First-principles data

Crystal  Space group  Case  Functional  Result  measured
CoPdPt  P3m1  -  DFT (LDA)  net moment 0.85 μB/atom  -
h-BN  -  +2% uniaxial strain along [11-20]  DFT (LDA)  volume 8.7 Å³/atom  unstrained BN (P63/mmc): volume = 9.04 Å³/atom (diffraction)
ZnIn₂Se₄  I-4  -2% biaxial strain in the (001) plane  PET-OMAD-S (machine-learned potential)  lowest optical phonon at the zone centre (negative if imaginary) 63.63 cm⁻¹  -
ZrTaGe2  P4/mmm  -  DFT-PBEsol  energy of formation -0.37 eV/atom  -
LiBS2  R3m  -  vdW-DF  volume 16.1 Å³/atom  -
In₃SbS₂Se₄  Cm  -  PBE+D3(BJ)  shortest distance from In to its first shell of neighbours 2.526 Å; longest distance from In to its first shell of neighbours 2.920 Å  -
Ca₃Ag₃AsP₂  P3  -  DFT-PBEsol  shear modulus (Hill average) 45.72 GPa; Young's modulus (Hill average) 114.1 GPa; highest zone-centre vibration of the computed cell 271.6 cm⁻¹; energy relative to the P-62m order with 67% unlike pairs 2.151 meV/atom; Poisson's ratio (Hill average) 0.248; longitudinal speed of sound in a polycrystal 4.997 km/s  -
Zn3STe2  C222  +2.4% biaxial strain in the (001) plane, other dimensions held  DFT-PBE  mean electron mass 0.08 m_e  -